Computed values

r²SCAN+rVV10 run on hexagonal V2CN [#194] finished: magnetic moment per atom = 0.00 μ_B/atom
G₀W₀@r²SCAN run on trigonal Zn2HgF6 [#162], against: GaN finished: computed G₀W₀ quasiparticle band gap = 5.48 eV
r2SCAN meta-GGA run on hexagonal BiAuRa [#187] finished: mass per unit volume = 9.95 g/cm3, decomposition energy (negative if stable) = 17 meV per atom, energy of cohesion = 3.23 eV atom⁻¹, Fermi-level density of states = 0.05 per eV per atom
DFT (PBE) run on RbPt2Ge2 [I4/mmm], (001) surface, another cut finished: surface energy σ = 0.41 J/m2
DFT (PBE) run on surface terminated by H3CO–Si–NH–Si(O)–Cl dimers finished: destabilisation due to strain and steric congestion = 0.82 eV per dimer
HSE06 hybrid DFT run on orthorhombic Pr4O4Se3 [#38] (remark: 4f levels left out) finished: computed electronic band gap = 2.23 eV; vs lab value: band gap = 1.9 eV (powder, diffuse reflectance)
r2SCAN meta-GGA run on HfO2 structure no. 62323a (polar orthorhombic, atoms inserted: 1 C and 1 Zr, atoms removed: 1 Hf and 2 O, defect charge: +2) finished: energy referenced to the starting point = -0.02 eV
r²SCAN, with faces that a learned potential relaxed and DFT didn't run on RhIr4CuIn2B2 [P4/mbm] finished: formation energy of a 5 nm nanoparticle from MLIP-relaxed slabs (no DFT relaxation) = 0.009 eV atom⁻¹